Formula; Space group; System; Theory; Remark; Result; observed
cubic MgTe; Fm3̄m; started as P3221; AM05; -; energy difference ΔE with respect to the zincblende phase 23.14 meV/atom; -
tetragonal ZnCdMg₂Se₄; P4mm; -; PBEsol; -; "mass density 5.519 g/cc; nearest-neighbor distance averaged over all atoms 2.683 Å; a-axis lattice constant 3.863 Å; lattice constant c 10.93 Å; average Se-site bond length (6 nearest neighbors) 2.732 Å"; -
rhombohedral WLu₂Te₆; R3̄; at 1.5 GPa; LAK; -; calculated energy band gap 0.0 eV; -
tetragonal TaInLaKO₆; P4mm; -; PBEsol; -; "mass density 6.959 g/cc; nearest-neighbor distance averaged over all atoms 2.142 Å; a-axis lattice constant 4.021 Å; lattice constant c 8.410 Å; average In-site bond length (6 nearest neighbors) 2.147 Å"; -
trigonal Sn₄C₃Ge; P3m1; -1.5% biaxial strain in the (11-20) plane; PBEsol; -; average volume per atom 18 A^3/atom; -
W3MoSe8; Imm2; -3% biaxial strain in the (010) plane; PET-OMat-S+D3(BJ) (machine-learned potential); -; "strain energy per atom 25.71 meV/atom; average of the two in-plane principal stresses (tension taken as positive) -7.230 GPa"; -
monoclinic V₂CrInO₈; C2/m; -1% biaxial strain in the (001) plane; PBE; -; magnetic moment 0.2 μB per atom; -
MgSiN2; R-3m; -; RPBE; doubtful: it includes the strain energy of another functional's geometry; ΔE (vs. Pna21 phase) 309.7 meV/atom; -
Nb; -; -; PBEsol; -; bulk elastic modulus 187 GPa; bulk modulus 170 GPa
skippenite (Bi₂Se₂Te); -; -; rVV10; -; "mass density 7.326 g/cc; nearest-neighbor distance averaged over all atoms 3.004 Å; a-axis lattice constant 4.329 Å; lattice constant c 29.47 Å; average Bi-site bond length (6 nearest neighbors) 3.114 Å"; density 7.94 g/cm³ (skippenite, calculated from X-ray cell), a = 4.218, c = 29.24 Å (tetradymite type)
Ti3V3Al2C4; P-3m1; -; r2SCAN; -; formation energy from the elements -0.8 eV per atom; -
CuGaPCl; R3m; +3% uniaxial strain along [0001]; PBE; -; "a-axis lattice constant 3.856 Å; lattice constant c 19.96 Å; mass density 3.871 g/cc; nearest-neighbor distance averaged over all atoms 2.317 Å; shortest bond length from P to its first coordination sphere 2.211 Å; longest P–neighbour distance in the first coordination sphere 2.330 Å"; -
trigonal Mg₂BaP₂; P3̄m1; +1.5% biaxial strain in the (0001) plane; PBEsol; -; average volume per atom 25 A^3/atom; -
GaN; -; +1% biaxial strain in the (0001) plane, other dimensions held; PBEsol; -; "strain energy per atom 3.141 meV/atom; average of the two in-plane principal stresses (tension taken as positive) 4.524 GPa"; -
trigonal Cd₃SSeTe; P3m1; -; PET-MAD-S 1.6 (machine-learned potential); -; "Hill shear modulus 15.51 GPa; VRH-averaged elastic modulus E 41.84 GPa; stiffness matrix element C11 70.63 GPa; stiffness matrix element C12 34.57 GPa; stiffness matrix element C13 31.68 GPa; stiffness matrix element C33 78.48 GPa"; -
HfNbN2; P4/mmm; -; PBE; -; average volume per atom 11 A^3/atom; -
trigonal ScInN₂; P3m1; +2% uniaxial strain along [1-100]; PBEsol; -; electron effective mass 0.19 m0; -
monoclinic Ni₂PtFe₂; Cm; +1.5% biaxial strain in the (001) plane; PBEsol; -; "mean density of states in a window of roughly ±0.2 eV centred on EF 0.923 states/eV per atom; spin polarisation of the electronic states near the Fermi level -57.83 %; maximum atom-resolved spin moment 2.679 Bohr magnetons; strain energy per atom 4.608 meV/atom; average of the two in-plane principal stresses (tension taken as positive) 3.886 GPa"; -
monoclinic HfGe₂Si₃N₈; Pm; -; PBEsol; -; electron effective mass 0.41 m0; -
trigonal Pb₃S₂Se; P3̄m1; +1.6% biaxial strain in the (0001) plane, other dimensions held; LDA; -; "nearest-neighbor distance averaged over all atoms 2.977 Å; shortest bond length from S to its first coordination sphere 2.963 Å; longest S–neighbour distance in the first coordination sphere 2.965 Å"; -
rutile-type SiO₂; -; at 6 GPa; PBEsol; -; "mass density 4.314 g/cc; nearest-neighbor distance averaged over all atoms 1.759 Å; minimum distance from Si to any other atom 1.759 Å"; SiO2 (stishovite, P42/mnm) at ambient pressure: density 4.289 g/cm³
tetragonal VTiO₄; I4₁md; +1.5% biaxial strain in the (001) plane; PBEsol; -; average volume per atom 10 A^3/atom; -
tetragonal NbTiN₂; P4/mmm; +2.4% biaxial strain in the (110) plane; r2SCAN; -; average volume per atom 11 A^3/atom; -
trigonal TiS₂; P3̄m1; +1.2% biaxial strain in the (0001) plane; r2SCAN+rVV10; -; "strain energy per atom 2.709 meV/atom; average of the two in-plane principal stresses (tension taken as positive) 2.116 GPa"; -
hexagonal PbLa₂; P6₃/mmc; -; PET-OMat-S (machine-learned potential); -; bulk elastic modulus 45 GPa; -
tetragonal ZnMgO₂; P4/mmm; -1.6% uniaxial strain along [110]; PBE; without LO-TO splitting; highest Γ-point phonon frequency 476 1/cm; -
cubic CdSc₃C; Pm3̄m; -; PBE; -; calculated energy band gap 0.0 eV; -
tetragonal Al₂Ga₃InN₆; P4̄m2; -1.5% biaxial strain in the (001) plane; PBE; -; "a-axis lattice constant 3.188 Å; lattice constant c 13.99 Å; mass density 5.396 g/cc; nearest-neighbor distance averaged over all atoms 1.951 Å; shortest bond length from Ga to its first coordination sphere 1.957 Å; longest Ga–neighbour distance in the first coordination sphere 1.972 Å"; -
tetragonal ZrHfSe₄; P4̄m2; -; vdW-DF-C09; -; average volume per atom 24 A^3/atom; -
cubic AlNaCs₂F₆; Fm3̄m; -; r2SCAN; -; "mass density 4.511 g/cc; nearest-neighbor distance averaged over all atoms 2.142 Å; a-axis lattice constant 8.585 Å; average Cs-site bond length (12 nearest neighbors) 3.051 Å"; a = 8.628 Å (cubic elpasolite, high-pressure form)
hexagonal Co₁₀TiCa; P6/mmm; -3% biaxial strain in the (0001) plane; PBEsol; doubtful; "mean density of states in a window of roughly ±0.4 eV centred on EF 1.370 states/eV per atom; spin polarisation of the electronic states near the Fermi level -60.38 %; maximum atom-resolved spin moment 1.534 Bohr magnetons"; -
orthorhombic Ni₁₅Co₂Sm₅Ge₈; Amm2; -; PBE; -; average volume per atom 15 A^3/atom; -